First-principles data

hexagonal InMnO3 (space group No. 194), (0001) in-plane biaxial strain of -0.8% | DFT-PBEsol (remark: not the ground state) | lattice constant a: 3.339 angstrom | c-axis length: 11.83 angstrom | theoretical density: 6.329 g cm⁻³ | average nearest-neighbour interatomic distance: 1.979 angstrom | shortest center-to-vertex distance in the O coordination polyhedron: 1.928 angstrom | maximum first-shell bond length around oxygen: 1.928 angstrom
orthorhombic SnGeO4 (space group No. 31) | DFT (LDA) | hole effective mass (harmonic mean over directions): 1.380 m₀
tetragonal Fe2RhCo (space group No. 123), strained +3.38% in shear between [100] and [001] | vdW-DF-C09 | theoretical E_g: 0.00 eV
tetragonal WSi2 (space group I4/mmm), -3.6% biaxial strain in the (001) plane, other dimensions held | DFT-PBE (remark: without LO-TO splitting) | highest phonon wavenumber at q = 0 (without LO–TO splitting): 457 cm⁻¹; vs experiment: WSi2 (I4/mmm): highest zone-centre phonon = 450 cm⁻¹ (film, Raman scattering)
Nb2W2Se7Te (space group Cm), +1.5% biaxial strain in the (100) plane | PBE+D3(BJ) | strain energy E_s: 5.307 meV atom⁻¹ | average in-plane stress (tensile positive): 2.838 GPa
tetragonal BaMn2Sb2 (space group No. 139), +2.4% [110] uniaxial strain, lateral dimensions fixed | MACE-MPA-0 (machine-learned potential) (remark: not the ground state) | strain energy E_s: 2.676 meV atom⁻¹ | longitudinal stress in uniaxial tension (+) or compression (−): 1.311 GPa
beta-InSe | DFT-HSE06 | theoretical E_g (direct): 1.125 eV; vs experiment: band gap = 1.34 eV (as the energy of the lowest free exciton, at 17 K, by optical absorption, on a single crystal)
trigonal CrNiP2 (space group No. 164) | DFT-PBEsol | D(E) averaged from about 0.2 eV below to about 0.2 eV above E_F: 0.527 states/eV per atom | average Fermi velocity: 2.813 10⁵ m/s